Simulation summary

SnGe3SeTe3 (Pm), neutral Se-on-Te antisite (site 1 of 3), 32-atom cell | evGW@r²SCAN | calculated largest Eg near the Fermi energy 0.455 eV | calculated ε(lowest unoccupied) − ε(highest occupied) 0.455 eV
orthorhombic LaTaO4 (Cmc21), substitutional Sb impurity at the Ta site, substituted fraction x = 1/4 | AM05 (remark: doubtful: it includes the strain energy of another functional's geometry) | substitution energy 5.06 eV
trigonal In4PAsSb2 (P3m1), (11-20) surface plane, film thickness 11.0 Å | DFT (r2SCAN) | CBM depth below vacuum 3.98 eV
rhombohedral Sr2RuAgO6 (R3), substitutional Ba impurity at the Sr site (6-fold site), substituted fraction x = 1/8 | DFT (PBEsol) | cell parameter a 5.788 Å | cell length c 13.68 Å | average distance from the dopant site to its 6 nearest neighbors 2.678 Å | relative change in volume per atom 1.023 %
monoclinic Zr2CoGa (P21/m) | DFT (r2SCAN) | cell parameter a 5.499 Å | length of lattice vector b 3.835 Å | cell length c 7.260 Å | D_calc 7.202 g cm⁻³ | mean nearest-neighbor separation 2.582 Å | angle between the a and c axes of the conventional cell 110.5 deg
trigonal Zr3MoRh2 (P-3m1), substitutional Pd impurity at the Rh site (site 1 of 3), substituted fraction x = 1/12 | SevenNet-l3i5 (machine-learned potential) | substitution energy 0.32 eV
monoclinic BiSbSeTe2 (Cm), 2D sheet, 1L | HISS | E_vac − E_VBM 5.57 eV
monoclinic La6As2SeS3 (C2/m), neutral S monovacancy (site 1 of 2), 36-atom supercell | DFT (r2SCAN) | density of states N(E) averaged over approximately EF ± 0.4 eV 0.489 states/eV per atom
SrZnOTe (Cmc21) | MACE-MPA-0+D3(BJ) (machine-learned potential) | average volume per atom 23.0 Å³/atom
LaYAu4, (101) surface slab, ≈10-Å-thick layer | hybrid DFT (HSE06) | WF 4.25 eV
trigonal NaSrVF6 (P312) | DFT (r2SCAN) | highest spin magnetic moment among all atomic sites 1.650 Bohr magnetons
monoclinic VOF2 (Cc), substitutional Al impurity at the vanadium site, substituted fraction x = 1/8 | HISS (remark: doubtful: the cell isn't fully relaxed) | calculated largest Eg near the Fermi energy 3.752 eV | calculated ε(lowest unoccupied) − ε(highest occupied) 3.752 eV | net μ_spin per cell 6 Bohr magnetons | highest spin magnetic moment among all atomic sites 0.811 Bohr magnetons
CsAgCl2 (P4/nmm), neutral Ag vacancy, 32-atom cell | r²SCAN0 | calculated largest Eg near the Fermi energy 3.293 eV | highest spin magnetic moment among all atomic sites 0.095 Bohr magnetons [measured: undoped CsAgCl2 (Cmcm): optical gap 4.17 eV (powder, UV-vis spectrum)]
trigonal Ti4Sn2CP (P-3m1), substitutional Si impurity at the C site, substituted fraction x = 1/4 | DFT (PBEsol) | substitution energy 1.81 eV
Mo4N3 (Imm2) | DFT-LDA | density of states N(E) averaged over approximately EF ± 0.4 eV 0.451 states/eV per atom
ScMo5 (Cmmm), neutral Sc-on-Mo antisite (next to 6 Mo and 2 Sc), 36-atom cell | DFT (r2SCAN) | density of states N(E) averaged over approximately EF ± 0.4 eV 0.680 states/eV per atom
JBW zeolite SiO2, neutral Si monovacancy (site 2 of 2), 36-atom simulation cell, Si-rich chemical potentials | DFT (r2SCAN) | formation energy E_f 16.75 eV
tetragonal TaNb5W2 (I4/mmm), (100) surface plane, film thickness 9.1 Å | DFT (r2SCAN) | density of states N(E) averaged over approximately EF ± 0.2 eV 0.945 states/eV per atom
SrRuO3 (I4/mcm) | hybrid DFT (HSE06) | highest spin magnetic moment among all atomic sites 1.267 Bohr magnetons [measured: SrRuO3 (perovskite, Pnma): ordered moment 1.4 μB (for Ru, neutron diffraction)]
rhombohedral Ca2LaBiO6 (R-3), (11-20) surface plane, film thickness 12.0 Å | r²SCAN+D3(BJ)-ATM | CBM depth below vacuum 3.65 eV
orthorhombic La4P4SeS3 (Pmn21) | DFT (PBEsol) | conduction-band effective mass 0.33 m_e
Au3Cu (P63/mmc) | DFT (r2SCAN) | average volume per atom 16.2 Å³/atom [measured: Au3Cu (Pm-3m): volume 17.07 Å³/atom (diffraction)]
trigonal RbScGeBr6 (P312), (11-20) surface plane, film thickness 14.0 Å | DFT (r2SCAN) | E_vac − E_VBM 6.68 eV
monoclinic HgTe (C2) | DFT (PBEsol) | conduction-band effective mass 0.54 m_e [measured: HgTe (zincblende, F-43m): electron mass 0.028 m_e]